| Formula | Space group | Case | lab value | Functional | Result |
|---|---|---|---|---|---|
| zinc-blende cadmium monosulfide | F4̄3m | - | a = 5.83 Å (cF8), density 4.82 g/cm³ (cubic) | GGA-PBEsol | a-axis lattice constant 5.833 Å; crystallographic density D_x 4.836 g/cm^3; mean nearest-neighbour distance 2.526 Å |
| Fe2PtPd | P4/mmm | no spin | - | GGA-PBEsol | a-axis lattice constant 3.696 Å; c 3.628 Å; crystallographic density D_x 13.84 g/cm^3; mean nearest-neighbour distance 2.590 Å |
| hexagonal Ge1 In2 O6 Sn1 | P6̄m2 | under 16 GPa pressure | - | GGA-PBE | a-axis lattice constant 3.440 Å; crystallographic density D_x 6.957 g/cm^3; mean nearest-neighbour distance 2.052 Å; mean Sn-site bond distance (CN = 3) 1.986 Å |
| HfSn2GeO8 | Pmmm | -0.8% biaxial strain in the (100) plane | - | GGA-PBEsol | a-axis lattice constant 3.151 Å; unit-cell parameter b 6.609 Å; c 6.638 Å; crystallographic density D_x 7.406 g/cm^3; mean nearest-neighbour distance 1.994 Å; smallest first-neighbour distance of germanium 1.932 Å |
| orthorhombic Ba5 P4 | Pnma | - | a = 8.33, b = 16.503, c = 8.405 Å (diffraction, on the paper's own axes) | GGA-PBEsol | a-axis lattice constant 8.286 Å; unit-cell parameter b 16.42 Å; c 8.375 Å; crystallographic density D_x 4.724 g/cm^3; mean nearest-neighbour distance 2.982 Å; smallest first-neighbour distance of barium 3.162 Å |
| SrFeCO2 | P4/mmm | -1.5% uniaxial strain along [001] | - | GGA-PBEsol | a-axis lattice constant 3.999 Å; c 3.562 Å; crystallographic density D_x 5.465 g/cm^3; mean nearest-neighbour distance 2.048 Å; smallest first-neighbour distance of oxygen 2.000 Å; maximum first-shell bond length around oxygen 2.000 Å |
| orthorhombic Ge2 Si2 Ti3 V1 | Pmmm | under biaxial strain of +0.8% in the (001) plane | - | r²SCAN | a-axis lattice constant 3.608 Å; unit-cell parameter b 4.473 Å; c 7.404 Å; crystallographic density D_x 5.503 g/cm^3; mean nearest-neighbour distance 2.573 Å; smallest first-neighbour distance of vanadium 2.552 Å |
| tetragonal perovskite monostrontium ruthenate | I4/mcm | - | SrRuO3 (orthorhombic, Pnma): density 6.484 g/cm³ | GGA-PBEsol | a-axis lattice constant 5.481 Å; c 7.905 Å; crystallographic density D_x 6.619 g/cm^3; mean nearest-neighbour distance 2.084 Å; shortest interatomic distance involving Ru 1.972 Å |
| cubic Pa3 Sb4 | I4̄3d | - | - | r²SCAN | a-axis lattice constant 9.145 Å; crystallographic density D_x 10.25 g/cm^3; mean nearest-neighbour distance 3.123 Å; smallest first-neighbour distance of antimony 3.123 Å; maximum first-shell bond length around antimony 3.445 Å |
| trigonal ordered GaSe₀.₂₅S₀.₇₅ | P3m1 | - | - | PBE+D3(BJ) | a-axis lattice constant 3.633 Å; c 15.54 Å; crystallographic density D_x 4.243 g/cm^3; mean nearest-neighbour distance 2.375 Å |
| orthorhombic Mo2 W1 | Fmmm | ε_[001] = +1%, uniaxial | - | GGA-PBEsol | a-axis lattice constant 3.133 Å; unit-cell parameter b 4.420 Å; c 13.47 Å; crystallographic density D_x 13.38 g/cm^3; mean nearest-neighbour distance 2.709 Å; smallest first-neighbour distance of tungsten 2.709 Å |
| calcium dicarbide-I | - | - | a = 3.87, c = 6.37 Å (C11, CaC2 type, form stable below 480 C), density 2.22 g/cm³ (C11 tetragonal) | r²SCAN | a-axis lattice constant 3.873 Å; c 6.406 Å; crystallographic density D_x 2.216 g/cm^3; mean nearest-neighbour distance 1.695 Å |
| TaVO5 | P21/m | +1% uniaxial strain along [100] | - | GGA-PBEsol | a-axis lattice constant 3.936 Å; unit-cell parameter b 3.715 Å; c 12.36 Å; crystallographic density D_x 5.730 g/cm^3; mean nearest-neighbour distance 1.795 Å; smallest first-neighbour distance of tantalum 1.859 Å |
| tetragonal potassium tetrafluoropalladate(II) | I4/mmm | under biaxial strain of -1% in the (001) plane | - | GGA-PBE | a-axis lattice constant 4.343 Å; c 13.15 Å; crystallographic density D_x 3.490 g/cm^3; mean nearest-neighbour distance 2.274 Å; smallest first-neighbour distance of potassium 2.603 Å; maximum first-shell bond length around potassium 3.083 Å |
| tetragonal magnesium monoxide | P4₂/mnm | ε_[001] = -2%, uniaxial | unstrained MgO (magnesia, Fm-3m): density 3.58 g/cm³ | GGA-PBEsol | a-axis lattice constant 5.552 Å; c 3.209 Å; crystallographic density D_x 2.706 g/cm^3; mean nearest-neighbour distance 1.948 Å; smallest first-neighbour distance of magnesium 1.948 Å; maximum first-shell bond length around magnesium 1.996 Å |
| ω-tungsten diboride | - | - | a = 2.983, c = 13.879 Å (diffraction); WB2 (hexagonal): density 12.75 g/cm³ | GGA-PBE | a-axis lattice constant 3.019 Å; c 14.03 Å; crystallographic density D_x 12.32 g/cm^3; mean nearest-neighbour distance 1.942 Å |